Simulation summary

At the r²SCAN level, TiGeO4 [Pmc21] shows a calculated max. energy gap near E_F of 3.178 eV and a calculated occupied-unoccupied gap of 3.178 eV.
According to HSE, Hg incorporated on the Cd sublattice in ordered CdSiP0.5As1.5 [No. 5] (1 in 8) has a calculated max. energy gap near E_F of 1.631 eV and a calculated occupied-unoccupied gap of 1.631 eV.
At the HSE level, Pt incorporated on the Al sublattice (6-fold site) in sillimanite (Al2SiO5) [No. 62] (1 in 8) shows a calculated max. energy gap near E_F of 2.757 eV, a calculated occupied-unoccupied gap of 2.757 eV, a net μ_spin per cell of 1 Bohr magnetons and a largest atomic spin magnetic moment of 0.614 Bohr magnetons. As measured, undoped Al2SiO5 (Pnma) has a band gap of 9.1 eV (single crystal, XPS valence edge plus core-level electron energy loss onset).
According to r2SCAN0, S substituting for O in BaCu2O2 [I41/amd] (1 in 12) has a calculated max. energy gap near E_F of 3.595 eV and a calculated occupied-unoccupied gap of 3.595 eV.
According to r2SCAN+rVV10, a neutral Cd vacancy in ordered Mg0.5Cd0.25Zn0.25Se [No. 156] (32-atom cell) (remark: doubtful) has a calculated max. energy gap near E_F of 2.008 eV.
According to HISS+SOC, wurtzite-derived Zn3MoN4 has a calculated max. energy gap near E_F of 3.994 eV and a calculated occupied-unoccupied gap of 3.994 eV.
At the DSH level, Co incorporated on the Se sublattice (site 2 of 3) in ZrSe3 [No. 11] (1 in 24) (remark: doubtful) shows a calculated max. energy gap near E_F of 0.387 eV and a calculated occupied-unoccupied gap of 0.000 eV. When undoped ZrSe3 (ZrSe3 type, P21/m) is measured, the optical gap is 1.2 eV (optical absorption).
According to HSE, Zn incorporated on the Al sublattice in Al2Te3 [No. 109] (1 in 12) has a calculated max. energy gap near E_F of 2.087 eV and a calculated occupied-unoccupied gap of 0.000 eV. In the lab, undoped Al2Te3 (phase not stated) shows a band gap of 2.5 eV.
At the r²SCAN level, F incorporated on the O sublattice in Sr3AlO4H [No. 140] (1 in 16) shows a calculated max. energy gap near E_F of 5.083 eV and a calculated occupied-unoccupied gap of 0.000 eV.
At the r2SCAN0 level, K incorporated on the Li sublattice in ferroelectric LiNbO3 [No. 161] (1 in 8) shows a calculated max. energy gap near E_F of 5.762 eV and a calculated occupied-unoccupied gap of 5.762 eV. In the lab, undoped LiNbO3 (R3c) shows a band gap of 4.0 eV (approximate value).
At the DSH level, In2Al2P3As [Cm] shows a calculated max. energy gap near E_F of 1.909 eV and a calculated occupied-unoccupied gap of 1.909 eV.
According to OFR2, Bi2Ge3O9 [No. 176] has a calculated max. energy gap near E_F of 3.347 eV and a calculated occupied-unoccupied gap of 3.347 eV.
According to r2SCAN0, NaIO3 [No. 62] has a calculated max. energy gap near E_F of 6.255 eV and a calculated occupied-unoccupied gap of 6.255 eV.
At the SCAN level, a neutral O vacancy (site 2 of 5) in MgCrO4 [C2/m] (24-atom cell) shows a calculated max. energy gap near E_F of 1.031 eV and a calculated occupied-unoccupied gap of 1.031 eV.
According to HSE, Cd substituting for Sc in a sheet of Sc2Se3 (1 in 14) has a calculated max. energy gap near E_F of 2.207 eV and a calculated occupied-unoccupied gap of 0.000 eV.
According to HSE, a neutral As antisite on the P site in ordered In0.5Al0.5P0.5As0.5 [No. 115] (32-atom cell) has a calculated max. energy gap near E_F of 1.936 eV and a calculated occupied-unoccupied gap of 1.936 eV.